When Ba4Al6O12(O2) (Fmm2) is calculated with HSE06 hybrid DFT, the theoretical smallest direct band-gap energy Eg,dir is 4.36 eV.
When ErGa (Cmcm) is calculated with r2SCAN meta-GGA (remark: 4f moments left out), the largest site-resolved magnetic moment is 0.08 μ_B, the saturation magnetization is 0.06 T, the absolute spin polarisation at the Fermi level is 36 % and the ferromagnetic stabilization energy relative to the lowest competing magnetic order is 7 meV per magnetic atom. When it is measured, the ordered moment is 8.7 μB (for Er, 3 K, high-resolution neutron powder diffraction).